{"formula": "CaZn2Al2", "sg": "P4/mmm, tetragonal", "xc": "HSE06 hybrid DFT", "cell volume per atom [Å3/atom]": 19.5}
{"formula": "Sn2AsS", "sg": "R-3m", "xc": "HISS", "cell volume per atom [Å3/atom]": 23.5}
{"formula": "ordered In2S0.5Se2.5", "sg": "C2/m, monoclinic", "xc": "HSE06 hybrid DFT", "cell volume per atom [Å3/atom]": 25.7}
{"formula": "NaZnCdAlSe3S", "sg": "P1, triclinic", "xc": "MACE-MPA-0 (machine-learned potential)", "cell volume per atom [Å3/atom]": 25.9}
{"formula": "ordered Ge0.375Sn0.625", "sg": "P-43m, cubic", "xc": "r2SCAN meta-GGA", "cell volume per atom [Å3/atom]": 30.4}
{"formula": "Y3Sc2InN6", "sg": "C2/m, monoclinic", "xc": "HSE06 hybrid DFT", "cell volume per atom [Å3/atom]": 13.2}
{"formula": "Lu2Ti2O7", "sg": "C2/m", "case": "-1.5% uniaxial strain along [001]", "xc": "r2SCAN meta-GGA", "cell volume per atom [Å3/atom]": 14.1}
{"formula": "ordered In0.5Al0.5Sb", "sg": "P4/mmm, tetragonal", "xc": "optB88-vdW", "cell volume per atom [Å3/atom]": 26.2}
{"formula": "tiemannite (mercuric selenide)", "case": "(111) in-plane biaxial strain of -2%", "xc": "HSE06 hybrid DFT", "cell volume per atom [Å3/atom]": 28.9, "lab value": "unstrained HgSe (F-43m): volume 28.07 Å³/atom (diffraction)"}
{"formula": "Ca2InNi2", "sg": "Immm, orthorhombic", "xc": "vdW-DF-cx", "cell volume per atom [Å3/atom]": 20.3}
{"formula": "YTaN2O", "sg": "Pmc21, orthorhombic", "xc": "WC", "cell volume per atom [Å3/atom]": 12.5}
{"formula": "Cs2AuF", "sg": "R-3m, rhombohedral", "xc": "vdW-DF2", "cell volume per atom [Å3/atom]": 37.3}